Simulation summary

* AgBiOSe (P4/nmm), +3% biaxial strain in the (110) plane, other dimensions held: DFT-LDA (remark: doubtful: the gap is so narrow that the bands may be crossed or inverted) calculated minimum direct band gap 0.201 eV
* β-GaSe (P6_3/mmc): HSE06+D3 calculated minimum direct band gap 1.952 eV; vs observed: smallest direct gap 1.97 eV (powder, diffuse reflectance)
* Y2S (P4/nmm): GGA-PBEsol mean density of states in a window of roughly ±0.2 eV centred on EF 0.853 states/eV per atom, unscreened plasma energy averaged over polarisation directions 2.706 eV, Drude ħω_p (ab-plane component) 2.849 eV, bare c-axis plasma frequency ωp,c 2.395 eV, direction-averaged ρλ 22.75 10⁻¹⁶ Ω m², ρλ figure of merit for basal-plane transport 21.53 10⁻¹⁶ Ω m²
* Ga2AlN2P (Imm2), biaxial ε∥ = +1.5%, (100) plane: MACE-MPA-0 (machine-learned potential) strain energy 4.244 meV per atom, half-trace of the in-plane stress tensor (compression negative) 3.195 GPa